rhombohedral Ta₃V₈W (No. 160) (+2.4% biaxial strain in the (0001) plane, other dimensions held) was studied in GGA-PBE, where its density of states within about 0.4 eV of the Fermi level equals 0.873 states/eV per atom, its energy relative to the unstrained cell equals 22.23 meV/atom and its mean in-plane stress, positive in tension equals 9.714 GPa.
C5Si (P3m1) (-0.75% biaxial strain in the (0001) plane) was studied in non-SCC DFTB+LJ (tight binding), where its mean electron effective mass equals 0.57 electron masses.
Within GGA-PBEsol, cubic HfCoSi (No. 216) is found to have a volume of 15.6 Å³ per atom.
Within PBE+D4, orthorhombic ordered Na₀.₅Li₀.₅C (No. 44) (+2% biaxial strain in the (010) plane) is found to have a mean electron effective mass of 1.13 electron masses.
tetragonal HfSi₅N₈ (No. 82) (on the lattice of HfGe5N8) was studied in r²SCAN, where its theoretical band gap equals 2.86 eV.
orthorhombic HfSi (No. 63) was studied in PET-MAD-S 1.6 (machine-learned potential) (remark: doubtful: it relaxed to a cell whose proportions differ from the given one's by over 8%), where its volume equals 19.4 Å³ per atom. Measurements on HfSi (Pnma) find a volume of 16.97 Å³/atom (diffraction).
cubic Li₃Bi was studied in GLLB-SC, where its theoretical band gap equals 1.15 eV. When it is measured, the band gap is 0.7 eV (thermal gap).
RbSbO2 (C2/c) was studied in SevenNet-0 (machine-learned potential), where its volume equals 22.4 Å³ per atom.
monoclinic Ga₂AlPAs₂ (No. 6) (+2% biaxial strain in the (001) plane, other dimensions held) was studied in SevenNet-0 (machine-learned potential), where its energy relative to the unstrained cell equals 8.616 meV/atom and its mean in-plane stress, positive in tension equals 2.908 GPa.
Within LDA, CdZn5S3Se3 (Cm) (+3% biaxial strain in the (100) plane, other dimensions held) (remark: doubtful) is found to have an energy relative to the unstrained cell of 17.78 meV/atom.
Within r²SCAN, SrZn2N2 (P2/m) (+1.6% uniaxial strain along [100]) is found to have a density of states within about 0.2 eV of the Fermi level of 0.175 states/eV per atom, an energy relative to the unstrained cell of 1.054 meV/atom and a uniaxial stress, positive in tension of 1.515 GPa.
orthorhombic NbWO₄ (No. 65) was studied in PET-OMAD-S (machine-learned potential) (remark: without LO-TO splitting), where its highest zone-center phonon frequency equals 707 cm⁻¹.
cubic perovskite PbSnO3 (Pm-3m) (at 6 GPa) was studied in MS2 (remark: doubtful), where its hole mass (harmonic mean over directions) equals 1.394 m_e.
Within mBJ, CsNaO8I2 (R-3m) (remark: doubtful) is found to have a hole mass (harmonic mean over directions) of 6.512 m_e.
A two-dimensional crystal of MoO₃ (+1.5% biaxial strain in its plane) was studied in HSE06@PBE, where its theoretical band gap equals 3.49 eV.
Within EAM (force field), rhombohedral PtAu (No. 166) is found to have a volume of 17.1 Å³ per atom.
Within r²SCAN, TiTaO4 (Cmmm) (remark: doubtful: it includes the strain energy of another functional's geometry) is found to have a formation energy of -3.11 eV per atom.
Within LDA, TiO₂-II (-0.5% uniaxial strain along [001]) is found to have a mean electron effective mass of 1.93 electron masses. In experiments on unstrained TiO2 (anatase, I41/amd), the electron mass is 1 m_e (approximate).
Within GGA-PBEsol, monoclinic In₂GaNAs₂ (No. 8) is found to have a volume of 21.5 Å³ per atom.
Within GGA-PBE, Ca2MgPbGe2 (I-4) is found to have a volume of 28.9 Å³ per atom.
Within GGA-PBE, BaMnSb2 (I4/mmm) (+2.4% biaxial strain in the (001) plane, other dimensions held) (remark: not the ground state) is found to have a density of states within about 0.2 eV of the Fermi level of 0.729 states/eV per atom, a spin polarisation near the Fermi level of -22.50 %, a largest spin moment on one atom of 3.969 μB, an energy relative to the unstrained cell of 9.340 meV/atom and a mean in-plane stress, positive in tension of 1.887 GPa. Measurements on BaMnSb2 (I4/mmm) find an ordered moment of 3.95 μB (for Mn, at 4 K, by neutron diffraction, on a single crystal).
trigonal GeSi₂ (No. 164) (-3.6% biaxial strain in the (0001) plane) was studied in GFN1-xTB (tight binding), where its theoretical band gap equals 0.00 eV.
Within PBEsol+U, rhombohedral CdInAlO₄ (No. 160) is found to have a volume of 12.2 Å³ per atom.
InGa5Sb6 (R3) was studied in SevenNet-0 (machine-learned potential), where its volume equals 31.1 Å³ per atom.